Sc₄AsTeSeS (space group P2/m, No. 10) by r²SCAN => density ρ 4.897 g/cm3, mean nearest-neighbor separation 2.668 Å, a 6.708 Å, unit cell dimension b 3.868 Å, c 6.826 Å, conventional unit-cell parameter β 109.1 °
CoSbS (space group P21/c) by PET-OMat-S (machine-learned potential) => average volume per atom 17.3 Å^3/atom; vs lab value: CoSbS (Pmn21): volume 17.15 Å³/atom (diffraction)
manganese tungsten phosphide (MnWP₂) (space group P6₃/mmc, No. 194) by DFT-LDA => electronic DOS in a window of about ±0.2 eV centered on the Fermi energy 0.515 states/eV per atom, polycrystalline shear modulus in the Voigt-Reuss-Hill approximation 142.3 GPa, VRH-averaged elastic modulus E 353.8 GPa, elastic stiffness coefficient c11 348.9 GPa, elastic stiffness coefficient c12 131.8 GPa, elastic stiffness coefficient c13 175.8 GPa
Rb2SiSb2 (space group Ibam), +1% biaxial strain in the (010) plane by DD-r²SCANH => calculated direct gap E_g,dir 1.772 eV
C4H4I2ZnN2 (space group Imma) by HSE06+D3(BJ) => calculated direct gap E_g,dir 2.749 eV, m_h* (harmonic average over directions) 0.656 m0
PdNiGe2 (space group P21/m), -1.2% uniaxial strain along [001] by BLYP => electronic DOS in a window of about ±0.2 eV centered on the Fermi energy 0.333 states/eV per atom
SbSe₂ (space group P3̄m1, No. 164) by TASK => electronic DOS in a window of about ±0.2 eV centered on the Fermi energy 0.525 states/eV per atom, Fermi velocity averaged over the Fermi surface 4.661 10⁵ m/s
intermetallic CeIrAl₄Ga₂ (space group P4/mmm, No. 123) by GGA-PBEsol => softest optical mode frequency at q = 0 (negative if unstable) 77.20 cm⁻¹
intermetallic MoWIr₄Al₂ (space group P4/mmm, No. 123) by TM => electronic DOS in a window of about ±0.2 eV centered on the Fermi energy 0.289 states/eV per atom
intermetallic Ti₄Al₃ (space group P6/mmm, No. 191), uniaxially strained by +2% along [112̄0] by r²SCAN => average volume per atom 16.4 Å^3/atom
NaUO3 (space group Pm-3m) by HSE => maximum site-projected spin moment 0.857 μ_B; vs lab value: NaUO3 (Pnma): ordered moment 0.2 μB (for U, roughly, at a low temperature, by neutron diffraction, on a powder)
MgGeO₃ (space group P2₁/m, No. 11) by r²SCAN+D3(BJ) => formation energy per atom -2.37 eV/atom; vs lab value: MgGeO3 (phase not stated): formation enthalpy -2.5046 eV/atom (298 K)